According to r2SCAN, Th2S3-type titanium(III) oxide [#62] has an incompressibility of 259 GPa. As measured, it has a bulk modulus of 258.3 GPa (powder, synchrotron X-ray diffraction under pressure). According to r2SCAN, ZrSb [#198] has an incompressibility of 110 GPa. According to r2SCAN, Co3Pd4 [#12] has an incompressibility of 175 GPa. At the r2SCAN level, MoMn3B4 [#6] shows an incompressibility of 243 GPa. According to r2SCAN+rVV10, Au3Tl2Te2 [I213] has an incompressibility of 31 GPa. At the r2SCAN level, ScTiAs [#139] shows an incompressibility of 112 GPa. According to r2SCAN, BiScO3 (bismuth scandate) [#161] has an incompressibility of 84 GPa. According to r2SCAN, CuCd2InSe4 [#121] has an incompressibility of 56 GPa. According to r2SCAN, M-LiTa3O8 has an incompressibility of 120 GPa. At the r2SCAN level, Gd2Ni2O5 [#15] shows an incompressibility of 167 GPa. According to r2SCAN+rVV10, Ba5In4Sb6 [#59] has an incompressibility of 35 GPa. At the r2SCAN+rVV10 level, Ba3Sn4Bi [#36] shows an incompressibility of 33 GPa.